First-principles data

Measurements on BN (P63/mmc) find a volume of 9.04 Å³/atom (diffraction). Calculations on hexagonal boron nitride with GFN1-xTB (tight binding) yield a volume of 9.3 Å³ per atom. Calculations on SrCu2 intermetallic in P6/mmm with r2SCAN yield a volume of 22.1 Å³ per atom. With PBEsol, we obtain for RuGa2 in Fddd (+2.25% biaxial strain in the (001) plane) a volume of 14.3 Å³ per atom. Calculations on Al2Ga3N3P2 in R3m with PBEsol yield a volume of 14.3 Å³ per atom. Calculations on the potassium rubidium thallium oxide KRbTl2O2 in Cm (under biaxial strain of -2.4% in the (010) plane) with r2SCAN yield a volume of 23.9 Å³ per atom. Experimentally, unstrained CuCrO2 (R-3m) has a volume of 10.91 Å³/atom (diffraction). Calculations on CuCrO2 (copper(I) chromite) in Cmcm (ε_[100] = +1.5%, uniaxial) with PET-OMat-S (machine-learned potential) yield a volume of 11.6 Å³ per atom. When RuAl (Pm-3m) is measured, the volume is 13.39 Å³/atom (diffraction). Calculations on B2 ruthenium monoaluminide in Pm-3m with r2SCAN yield a volume of 13.3 Å³ per atom. Calculations on Mg5SSeTe3 in R3m with PBEsol yield a volume of 29.5 Å³ per atom. Calculations on GeHfO8Ti2 in Imm2 with MACE-MPA-0 (machine-learned potential) yield a volume of 10.9 Å³ per atom. Calculations on Ge3MoSiTi in C2 (under biaxial strain of -0.75% in the (010) plane) with PET-MAD-S 1.6 (machine-learned potential) yield a volume of 14.6 Å³ per atom. Calculations on MgGeP2 (magnesium germanium diphosphide) in P-4m2 with HSE06 yield a volume of 21.9 Å³ per atom. Calculations on Cd4HgSTe4 in R3m (under biaxial strain of +1.6% in the (0001) plane) with MACE-MPA-0 (machine-learned potential) yield a volume of 35.4 Å³ per atom. Measurements on unstrained In2S3 (R-3c) find a volume of 21.83 Å³/atom (diffraction). Calculations on In2S3 (diindium trisulfide) in C2/m (under biaxial strain of +3% in the (001) plane) with PBEsol yield a volume of 23.8 Å³ per atom. Experimentally, ErVO4 (I41/amd) has a volume of 13.17 Å³/atom (diffraction). Calculations on ErVO4 in I41/a with r2SCAN yield a volume of 11.6 Å³ per atom. With r2SCAN, we obtain for HfPd6In in P4/mmm a volume of 15.9 Å³ per atom. With rVV10, we obtain for the vanadium selenide V2Se in P4/nmm a volume of 16.4 Å³ per atom. With LAK, we obtain for MoRu5 intermetallic in P-62m a volume of 14.4 Å³ per atom. With PBEsol, we obtain for BrClH2O2PbSr in Cm (ε_[100] = +2%, uniaxial) a volume of 18.3 Å³ per atom. Calculations on Cd5STe4 in I-4m2 with PBEsol yield a volume of 32.1 Å³ per atom. Calculations on CoAuSn4 intermetallic in P4/mmm with rMS-RPBEl yield a volume of 22.1 Å³ per atom. Calculations on Hf2ZrGeO8 in I-4 with PET-OMAD-S (machine-learned potential) yield a volume of 10.7 Å³ per atom. Experiment gives MgTiO3 (R-3) a volume of 10.25 Å³/atom (diffraction). Calculations on geikielite (MgTiO3) in R-3 with BEEF-vdW yield a volume of 10.6 Å³ per atom. With HSE06, we obtain for RePd2 intermetallic in Cmcm a volume of 14.4 Å³ per atom. In experiments on Y2C (R-3m), the volume is 22.71 Å³/atom (diffraction). With MACE-MPA-0 (machine-learned potential), we obtain for yttrium hypocarbide electride in R-3m a volume of 23.3 Å³ per atom. Calculations on Sb2S2Te in R-3m with r2SCAN+D4 yield a volume of 27.0 Å³ per atom. With PBEsol, we obtain for SrRuTeO6 in P312 a volume of 14.1 Å³ per atom. With vdW-DF-C09, we obtain for the hafnium tin sulfide HfSnS4 in P3m1 (under biaxial strain of -0.75% in the (0001) plane) a volume of 22.1 Å³ per atom. With SevenNet-l3i5 (machine-learned potential), we obtain for Ba2PtGa intermetallic in R3m a volume of 40.4 Å³ per atom. Calculations on CoNi2 in I4/mmm (-1% biaxial strain in the (001) plane) with EAM (force field) yield a volume of 11.7 Å³ per atom. With LDA, we obtain for Pb2AlNbO6 in Fm-3m a volume of 11.6 Å³ per atom. With HISS, we obtain for the zinc carbide Zn2C in P6_3/mmc a volume of 15.0 Å³ per atom. Calculations on SbRh3 in Pm-3m (-1.2% biaxial strain in the (001) plane) with HSE06 yield a volume of 14.7 Å³ per atom.